Calculated properties

[HSEsol] Rh3Th [Pm-3m, #221]: formation energy per atom = -0.90 eV/atom [experimental value: formation enthalpy = -321.7 kJ/mol (cubic, 298 K)]
[B3LYP] zircon gadolinium orthovanadate: formation energy per atom = -3.31 eV/atom
[vdW-DF-cx] Heusler GaNbNi2 [Fm-3m, #225]: volume per atom = 13.0 Å3/atom
[DFT-PBEsol] K3Mo10O30 [C2/m, #12]: volume per atom = 14.2 Å3/atom [experimental value: volume = 14.08 Å³/atom (diffraction)]
[revPBE] vanadium trichloride (VCl3) [R-3, #148] (remark: it relaxed far from the starting structure): calculated energy gap = 0.00 eV [experimental value: VCl3 (R-3): band gap = 2.08 eV (film, 1 layer, 4.3 K, scanning tunnelling spectroscopy)]
[r²SCAN+D4] AuGa2 [Fm-3m, #225]: elastic stiffness c33 = 112 GPa, elastic stiffness c44 = 24.9 GPa, elastic stiffness c66 = 24.9 GPa
[rVV10] niobium tin carbide MAX phase: unit cell dimension a = 3.294 angstrom, unit-cell parameter c = 13.960 angstrom [experimental value: a = 3.241, c = 13.802 Å]
[rVV10] lithium calcium hexafluoroaluminate (LiCaAlF6) [P-31c, #163]: isotropic shear modulus = 37.6 GPa, tensile modulus (isotropic) = 96.2 GPa, orientation-averaged Poisson's ratio = 0.279, elastic stiffness c11 = 121 GPa, elastic stiffness c12 = 44.8 GPa, elastic stiffness c13 = 53.9 GPa [experimental value: Young's modulus = 96 GPa (trigonal, 300 K)]
[BLYP] cubic silicon diarsenide: formation energy per atom = 0.24 eV/atom [experimental value: SiAs2 (Pbam): formation enthalpy = -11.1 kJ/mol (298 K, direct synthesis drop calorimetry)]
[DFT-r2SCAN] manganese sulphate (MnSO4) [Cmcm, #63]: formation energy per atom = -1.73 eV/atom [experimental value: formation enthalpy = -254.6 kcal/mol, or -1.8401 eV/atom (298 K, evaluated from literature data)]
[r²SCANh] EuKPSe4 [P21/m, #11]: calculated energy gap = 1.12 eV [experimental value: band gap = 1.88 eV]
[PBE0] zircon-type lutetium orthophosphate [I41/amd, #141]: isotropic shear modulus = 72.9 GPa, tensile modulus (isotropic) = 189 GPa, orientation-averaged Poisson's ratio = 0.296, elastic stiffness c11 = 284 GPa, elastic stiffness c12 = 30.5 GPa, elastic stiffness c13 = 103 GPa [experimental value: shear modulus = 73.3 GPa (Hill average of elastic constants measured by Brillouin scattering), Young's modulus = 192.1 GPa (Hill average of elastic constants measured by Brillouin scattering), Poisson's ratio = 0.31 (Hill average of elastic constants measured by Brillouin scattering), C11 = 320 GPa (Brillouin scattering), C12 = 36 GPa (Brillouin scattering), C13 = 115 GPa (Brillouin scattering)]